First-principles data

B2 IrAl (space group Pm-3m) | r²SCAN | formation energy: -1.04 eV/atom [experiment: formation enthalpy -185 kJ/mol, or -0.961 eV per atom (give or take 0.018, by direct synthesis calorimetry)]
GeRe₂O₆ (space group P3̄1m, No. 162) | r2SCANh | formation energy: -1.64 eV/atom
copper nickel fluoride CuNi₈F₂₄ (space group P1, No. 1) | r²SCAN | formation energy: -1.96 eV/atom
potassium hafnium oxide K₂HfO₃ (space group Cmc2₁, No. 36) | r2SCAN0 | formation energy: -2.64 eV/atom
lithium calcium scandium oxide Li₂Ca₆Sc₄O₁₁ (space group R3̄m, No. 166) | r²SCAN | formation energy: -2.98 eV/atom
Y₃Sb₂Te₃ (space group I4/mmm, No. 139), without spin polarization | r2SCAN+rVV10 | formation energy: -1.41 eV/atom
ThSiH2 (space group P3m1) | r²SCAN | formation energy: -0.34 eV/atom
NaCaCu2H6 (space group P4/mmm) | r²SCAN | formation energy: -0.26 eV/atom
CrVO4-type indium(III) phosphate | r²SCAN | formation energy: -2.25 eV/atom
TiAl₅ intermetallic (space group P2/m, No. 10) | r²SCAN | formation energy: -0.22 eV/atom
BaSr₃In₆Ga₂Ge₁₅ (space group R3, No. 146) | r²SCAN | formation energy: -0.28 eV/atom
BaSrB12O8N8 (space group C2) | HSE06 | formation energy: -2.00 eV/atom